Simulation summary

| crystal | symmetry | case | theory | remark | result | experimental value |
|---|---|---|---|---|---|---|
| M'-YTaO4 | P2/c | neutral Ta vacancy, 24-atom cell, from the pure elements | GGA-PBE | - | formation energy 17.03 eV | - |
| 2H-TaS2 | P63/mmc | - | MS2 | doubtful: it includes the strain energy of another functional's geometry | formation energy -1.09 eV/atom | formation enthalpy = -354 kJ/mol (powder, Kubaschewski's thermochemical tables) |
| ordered SnS0.5Se0.5 | R-3m | (11-20) face, 8.3 Å thick | r²SCAN | - | ionization energy 4.67 eV | - |
| Ce2Cu3Zn | Cm | - | GGA-PBEsol | - | formation energy -0.13 eV/atom | - |
| CdPbSSe | R3m | (11-20) face, 8.1 Å thick | GLLB-SC | - | computed smallest direct gap 2.745 eV | - |
| LaP2Ru2 | I4/mmm | (101) face, 3.8 Å thick | GGA-PBEsol | - | work function 4.49 eV | - |
| Ag5O6Pb2 | P-31m | N_O defect, x_N = 16.7% | GGA-PBEsol | doubtful | density of states within about 0.4 eV of the Fermi level 0.138 states/eV per atom | - |
| GeSiTi | P2_1/c | (010) face, 9.8 Å thick | GGA-PBEsol | - | work function 4.05 eV | - |